PBE gives cubic Al1 P1 V6 (space group F4132) a cell volume per atom of 13.1 A^3/atom.

In the lab, F6 Na2 Zr1 (P21/c) shows a volume of 13.34 Å³/atom (diffraction). HSE06 gives cubic F6 Na2 Zr1 (space group Fm-3m) a cell volume per atom of 15.8 A^3/atom.

the Hubbard-I limit (on PBEsol, with multiplets scaled as the lanthanides' are) predicts that orthorhombic Ge1 Pt1 U1 (space group Imm2) has a f-ion valence in the Hubbard-I approximation of 4 and an energy to transfer an electron from the valence band to the f shell (Hubbard-I) of 0.4 eV.

r2SCAN predicts that orthorhombic H4 Mg1 Sr1 (space group Cmc21) has a cell volume per atom of 12.4 A^3/atom.

r2SCAN predicts that UGe2 (space group Cmcm) (no spin) has a cell volume per atom of 20.2 A^3/atom.

HSE06 predicts that MgZr(BO3)2 (space group R-3) has a cell volume per atom of 9.9 A^3/atom.

As measured, Li2 O3 Si1 (Cmc21) has a volume of 9.83 Å³/atom (298 K, diffraction). r2SCAN predicts that orthorhombic Li2 O3 Si1 (space group C2221) has a cell volume per atom of 9.7 A^3/atom.

PBE gives tetragonal K1 N2 Nb1 (space group I-42d) a calculated density of 3.54 g/cm³ and an E_coh per atom of 5.42 eV atom⁻¹.